First-principles data

PBE gives Co3Fe2Ni5 in P4/mmm, no. 123 a density of electronic states g(E) within roughly 0.2 eV on either side of the Fermi level of 1.343 states/eV per atom, a spin polarization around the Fermi energy of -78.81 % and a highest spin moment of any atom of 2.834 Bohr magnetons. PET-OMat-S (machine-learned potential) gives Sr2PbMoO6 in Fm-3m, no. 225 a softest optical mode frequency at q = 0 (negative if unstable) of -199.4 cm⁻¹. PBE predicts that Al3PAs2 in I-4m2 (-0.75% uniaxial strain along [100]) has a total (electronic + ionic) dielectric constant of 11.1. PBE gives hafnium nitride (HfN) in P63/mmc, no. 194 (+0.8% uniaxial strain along [0001]) a mean transverse strain ε_trans of -0.138 %. PBE gives alpha-Al2O3 in R-3c an average volume per atom of 8.8 Å³ per atom. Measurements on it find a volume of 8.47 Å³/atom (diffraction). r2SCAN predicts that C15 ZrV2 in Fd-3m has a cell parameter a of 7.337 Å, a crystallographic density D_x of 6.496 g/cm^3, a mean nearest-neighbour (NN) spacing of 2.743 Å, a d_min(Zr–first shell) of 3.042 Å and a distance from Zr to its farthest first-shell neighbor of 3.177 Å. Experiment gives it a = 7.439 Å (C15) and a density of 6.4 g/cm³. SCAN gives Sc2MgTl in Fm-3m a density of electronic states g(E) within roughly 0.2 eV on either side of the Fermi level of 0.980 states/eV per atom and a mean Fermi speed of 2.129 10⁵ m/s. PBE gives BaCaHf2O6 in Pmm2 (remark: doubtful) a hole effective mass (harmonic mean over directions) of 1.629 m_e. PBEsol predicts that PbGe in P63mc, no. 186 has an incompressibility of 42 GPa. BLYP gives spinel Sc2CdSe4 a calculated minimum direct band gap of 0.559 eV. SevenNet-l3i5 (machine-learned potential) predicts that Pt6CoNiSi8 in Cm, no. 8 (+1% biaxial strain in the (001) plane) has a strain energy per atom of 1.782 meV/atom and an average in-plane normal stress (+ tensile, − compressive) of 1.953 GPa. PBE gives HfTiGe2 in Pmma a ΔE_f of -0.45 eV/atom. r2SCAN predicts that BaAl2 in Fd-3m, no. 227 has a density of electronic states g(E) within roughly 0.2 eV on either side of the Fermi level of 0.518 states/eV per atom, a Hill shear modulus of 32.66 GPa, a polycrystalline Young's modulus (Hill) of 78.47 GPa, an elastic stiffness constant C11 of 86.45 GPa, an elastic stiffness constant C12 of 22.46 GPa and an elastic stiffness constant C44 of 33.11 GPa. PBEsol gives Ru5Ni in P-6m2, no. 187 a density of electronic states g(E) within roughly 0.2 eV on either side of the Fermi level of 0.954 states/eV per atom. r2SCAN predicts that thorium dodecaboride (ThB12) in Fm-3m, no. 225 has an average volume per atom of 8.4 Å³ per atom. PBE predicts that FeNi5O6 in C2/m (-1% biaxial strain in the (001) plane) (remark: not the ground state) has a cell parameter a of 15.42 Å, a lattice parameter b of 2.967 Å, a lattice parameter c of 5.241 Å, a crystallographic density D_x of 6.498 g/cm^3, a mean nearest-neighbour (NN) spacing of 2.090 Å and a d_min(Fe–first shell) of 2.071 Å. r2SCAN predicts that CdSnSTe in R3m, no. 160 has a cell parameter a of 4.211 Å, a lattice parameter c of 20.70 Å, a crystallographic density D_x of 6.123 g/cm^3 and a mean nearest-neighbour (NN) spacing of 2.877 Å. PBE gives HfCo3B4 in P63/m, no. 176 a highest spin moment of any atom of 0.000 Bohr magnetons. SevenNet-0 (machine-learned potential) gives In3GaAs4 in Pmm2, no. 25 (+1% biaxial strain in the (001) plane) a strain energy per atom of 1.110 meV/atom and an average in-plane normal stress (+ tensile, − compressive) of 0.627 GPa. PBEsol predicts that CdZnO2 in P3m1, no. 156 has a softest optical mode frequency at q = 0 (negative if unstable) of 62.23 cm⁻¹. PET-OMat-S (machine-learned potential) predicts that TiVO4 in P21/c (-2.4% uniaxial strain along [100]) has an average volume per atom of 10.4 Å³ per atom. SCAN predicts that TiHfSi in P63/mmc, no. 194 (remark: doubtful) has a density of electronic states g(E) within roughly 0.2 eV on either side of the Fermi level of 0.294 states/eV per atom. r2SCAN predicts that chromium nitride (CrN) in I4/mmm, no. 139 (+1.2% biaxial strain in the (001) plane) has a net spin moment of 0.00 μB per atom. PET-OMat-S (machine-learned potential) gives HfMoN2 in P-3m1, no. 164 (+0.8% biaxial strain in the (10-10) plane) an average volume per atom of 11.1 Å³ per atom.